Simulation summary

r2SCANh gives Pb_Ge (site 4 of 5) in monoclinic Ge8 Si3 Sn1 in C2 (1 out of 24) a calculated largest gap near EF of 0.800 eV and a calculated ε(lowest unoccupied) − ε(highest occupied) of 0.800 eV.

HSE gives Mg_V in orthorhombic V2O5 in Pmmn (1 out of 8) (remark: doubtful: the cell's symmetry or starting geometry may have kept it from a lower structure) a calculated largest gap near EF of 1.141 eV, a calculated ε(lowest unoccupied) − ε(highest occupied) of 0.899 eV, a total spin magnetic moment of the cell of 3 Bohr magnetons and a maximum local spin moment of 1.898 Bohr magnetons. Experimentally, undoped V2O5 (layered bulk V2O5, Pmmn) has an optical gap of 2.35 eV (optical measurement from earlier literature).

vdW-DF2 gives tetragonal La1 O8 Si2 Ta1 in I-4 a calculated largest gap near EF of 3.237 eV and a calculated ε(lowest unoccupied) − ε(highest occupied) of 3.237 eV.

HSE12s predicts that neutral Ga_i in triclinic Cs1 F6 Ga1 Sn1 in P1 (27-atom simulation cell) has a calculated largest gap near EF of 1.564 eV, a calculated ε(lowest unoccupied) − ε(highest occupied) of 1.300 eV, a total spin magnetic moment of the cell of 1 Bohr magnetons and a maximum local spin moment of 0.105 Bohr magnetons.

DFT-LDA gives Bi_Te (site 2 of 3) in triclinic Mo4 S2 Se3 Te3 in P1 (1 out of 6) a calculated largest gap near EF of 0.305 eV and a calculated ε(lowest unoccupied) − ε(highest occupied) of 0.000 eV.

HSE gives Cs_Ba in orthorhombic Ba2 Ca1 F6 in Immm (1 out of 8) a calculated largest gap near EF of 8.127 eV, a calculated ε(lowest unoccupied) − ε(highest occupied) of 0.049 eV, a total spin magnetic moment of the cell of 1 Bohr magnetons and a maximum local spin moment of 0.214 Bohr magnetons.

TPSSh predicts that neutral V_K (site 2 of 2) in tetragonal Co1 K2 O4 Sn1 in I-4 (32-atom simulation cell) has a calculated largest gap near EF of 1.271 eV, a calculated ε(lowest unoccupied) − ε(highest occupied) of 0.000 eV, a total spin magnetic moment of the cell of 13 Bohr magnetons and a maximum local spin moment of 2.720 Bohr magnetons.

B3LYP predicts that Fe_Co in tetragonal Mg2CoH5 (1 out of 8) has a calculated largest gap near EF of 1.398 eV, a calculated ε(lowest unoccupied) − ε(highest occupied) of 1.398 eV, a total spin magnetic moment of the cell of 1 Bohr magnetons and a maximum local spin moment of 0.655 Bohr magnetons. As measured, undoped Mg2CoH5 (P4/nmm) has a band gap of 2.0 eV (empty Mg p-states to valence band edge, X-ray absorption and emission).